Calculated properties

Within PBE, B2 PdIn (remark: without LO-TO splitting) is found to have a highest-frequency Γ mode without LO–TO splitting of 132 cm-1.
W2IrPt in Pmm2 was studied in PBEsol (remark: without LO-TO splitting), where its highest-frequency Γ mode without LO–TO splitting equals 192 cm-1.
Within EAM (force field), TiCuAl2 in P-6m2 (remark: without LO-TO splitting) is found to have a highest-frequency Γ mode without LO–TO splitting of 288 cm-1.
Within PET-OMAD-S (machine-learned potential), Sc2In in P6_3/mmc (remark: without LO-TO splitting) is found to have a highest-frequency Γ mode without LO–TO splitting of 222 cm-1.
Within MACE-MPA-0 (machine-learned potential), tetragonal YC2 (+0.75% shear strain between [001] and [100]) (remark: without LO-TO splitting) is found to have a highest-frequency Γ mode without LO–TO splitting of 1646 cm-1.
Within r²SCAN, HfVNb2N4 in P-6m2 (remark: without LO-TO splitting) is found to have a highest-frequency Γ mode without LO–TO splitting of 661 cm-1.
Within PBEsol, Li2O in Fm-3m (remark: without LO-TO splitting) is found to have a highest-frequency Γ mode without LO–TO splitting of 539 cm-1. Experimentally, it has a highest zone-centre phonon of 520 cm⁻¹ (antifluorite, powder, Raman spectroscopy).
Ge3C in P-4m2 was studied in PBEsol (remark: without LO-TO splitting), where its highest-frequency Γ mode without LO–TO splitting equals 551 cm-1.
Within LDA, AlBNAs in R3m (remark: without LO-TO splitting) is found to have a highest-frequency Γ mode without LO–TO splitting of 881 cm-1.
alpha-Ti in P63/mmc (-3.6% biaxial strain in the (0001) plane) was studied in GFN1-xTB (tight binding) (remark: without LO-TO splitting), where its highest-frequency Γ mode without LO–TO splitting equals 305 cm-1.
Cu3Sn in Pm-3m was studied in PET-OMAD-S (machine-learned potential) (remark: without LO-TO splitting), where its highest-frequency Γ mode without LO–TO splitting equals 208 cm-1.
SrZn2P2 in P-3m1 was studied in PBEsol (remark: without LO-TO splitting), where its highest-frequency Γ mode without LO–TO splitting equals 298 cm-1. When SrZn2P2 (P-3m1) is measured, the highest zone-centre phonon is 313 cm⁻¹ (film, Raman).
Within r²SCAN, PtCu3 in Pm-3m (+2.4% uniaxial strain along [001], other dimensions held) (remark: without LO-TO splitting) is found to have a highest-frequency Γ mode without LO–TO splitting of 221 cm-1.
AgScS2 in R-3m was studied in PBEsol (remark: without LO-TO splitting), where its highest-frequency Γ mode without LO–TO splitting equals 290 cm-1.
RuIr in P-6m2 was studied in PET-OMAD-S (machine-learned potential) (remark: without LO-TO splitting), where its highest-frequency Γ mode without LO–TO splitting equals 237 cm-1.
Within PET-OMAD-S (machine-learned potential), anatase (TiO2) (remark: without LO-TO splitting) is found to have a highest-frequency Γ mode without LO–TO splitting of 612 cm-1. Experimentally, it has a highest zone-centre phonon of 639 cm⁻¹ (anatase, powder, Raman).
Within PET-OMAD-S (machine-learned potential), NbMo in Pm-3m (remark: without LO-TO splitting) is found to have a highest-frequency Γ mode without LO–TO splitting of 246 cm-1.
W2RuAl5 in P4/mmm was studied in MACE-MPA-0 (machine-learned potential) (remark: without LO-TO splitting), where its highest-frequency Γ mode without LO–TO splitting equals 329 cm-1.
Within PBEsol, GaAl2N3 in I-4m2 (remark: without LO-TO splitting) is found to have a highest-frequency Γ mode without LO–TO splitting of 765 cm-1.
layered LiCoO2 in R-3m (-1.2% biaxial strain in the (0001) plane) was studied in PBEsol (remark: without LO-TO splitting), where its highest-frequency Γ mode without LO–TO splitting equals 596 cm-1. Experiment gives unstrained LiCoO2 (R-3m) a highest zone-centre phonon of 594 cm⁻¹ (powder, Raman mapping).
Within WC, rock-salt ZrN in Fm-3m (-0.75% biaxial strain in the (001) plane) (remark: without LO-TO splitting) is found to have a highest-frequency Γ mode without LO–TO splitting of 516 cm-1.
Within PBEsol, antifluorite Li2S in Fm-3m (remark: without LO-TO splitting) is found to have a highest-frequency Γ mode without LO–TO splitting of 388 cm-1. In experiments on it, the highest zone-centre phonon is 373 cm⁻¹ (powder, Raman spectroscopy).
Within PBEsol, B1 HfN (+1% biaxial strain in the (001) plane) (remark: without LO-TO splitting) is found to have a highest-frequency Γ mode without LO–TO splitting of 513 cm-1.
Within PET-OMat-S (machine-learned potential), HfWN2 in P-6m2 (remark: without LO-TO splitting) is found to have a highest-frequency Γ mode without LO–TO splitting of 546 cm-1.